Calculated properties

Experiment gives K2O (Fm-3m) a volume of 22.22 Å³/atom (diffraction). Calculations on antifluorite K2O with rMS-RPBEl yield a volume of 24.0 Å³ per atom.
When Br (Cmce) at ambient pressure is measured, the volume is 32.57 Å³/atom (123 K, diffraction). Calculations on orthorhombic Br in Cmce (at 2 GPa) with HSE06+D3 yield a volume of 29.4 Å³ per atom.
With GGA-PBEsol, we obtain for tetragonal Mg2 Pb6 S1 Se6 Te1 in I4mm a volume of 27.0 Å³ per atom.
Calculations on trigonal Ag1 Au1 Ni1 Sn1 in P3m1 with HSE06 yield a volume of 17.7 Å³ per atom.
With rMS-RPBEl, we obtain for rhombohedral Ag1 Co4 Ti3 in R-3m a volume of 13.0 Å³ per atom.
Calculations on rhombohedral Ni9 Ti1 Y1 Zr1 in R3m (-2% biaxial strain in the (0001) plane) with GGA-PBEsol yield a volume of 12.5 Å³ per atom.
With SevenNet-0 (machine-learned potential), we obtain for tetragonal Ge4 Pt1 S3 Te2 in I4mm a volume of 23.6 Å³ per atom.
With HSE06, we obtain for orthorhombic N3 Ti1 Y2 in Cmmm a volume of 12.8 Å³ per atom.
In experiments on C14H24Si2 (C2/m) at ambient pressure, the volume is 10.27 Å³/atom (173 K, diffraction). With r2SCAN+rVV10, we obtain for monoclinic C14H24Si2 in C2/m (at 0.5 GPa) a volume of 9.1 Å³ per atom.
Calculations on rhombohedral Cr3 Fe1 V2 in R-3m with GGA-PBEsol yield a volume of 11.8 Å³ per atom.
When Ga2 Se2 Te1 (I41md) is measured, the volume is 28.26 Å³/atom (diffraction). With SOGGA, we obtain for tetragonal Ga2 Se2 Te1 in I41md a volume of 27.6 Å³ per atom.
Calculations on tetragonal O6 Sn2 W1 in P42/mnm with r²SCAN yield a volume of 12.2 Å³ per atom.
With HSE06, we obtain for tetragonal Cs2 I5 Sc1 in P4/mmm a volume of 51.8 Å³ per atom.
With PET-OMat-S (machine-learned potential), we obtain for tetragonal Al1 Ni2 Ta1 in P4/mmm a volume of 13.1 Å³ per atom.
With GGA-PBEsol, we obtain for orthorhombic Ba1 Bi4 Pb4 S2 Sr3 in Amm2 a volume of 35.8 Å³ per atom.
Calculations on Pb5ZnSTe5 in P3m1 with r2SCAN+SOC yield a volume of 40.8 Å³ per atom.
With PET-OMAD-S (machine-learned potential), we obtain for AlB2-type NbB2 in P6/mmm a volume of 9.1 Å³ per atom.
Calculations on V4ZrC4 in I4/m with N12 yield a volume of 10.3 Å³ per atom.
Calculations on tetragonal Ag2 Mg1 O4 Si1 in I-4 (at 2 GPa) with WC yield a volume of 12.7 Å³ per atom.
Calculations on Hf4C3O in R-3m with r²SCAN yield a volume of 12.4 Å³ per atom.
As measured, LaNiO3 (R-3c) has a volume of 11.25 Å³/atom (diffraction). Calculations on cubic perovskite LaNiO3 with MACE-MPA-0 (machine-learned potential) yield a volume of 11.7 Å³ per atom.
With GGA-PBEsol, we obtain for monoclinic Sb1 Sc4 Te4 in C2/m (-1% uniaxial strain along [001]) a volume of 26.5 Å³ per atom.
With BEEF-vdW, we obtain for hexagonal Ga1 Gd1 Rh1 in P-62m a volume of 19.9 Å³ per atom.
With MS0, we obtain for Cd5HgS5Te in P3m1 (at 8 GPa) a volume of 24.2 Å³ per atom.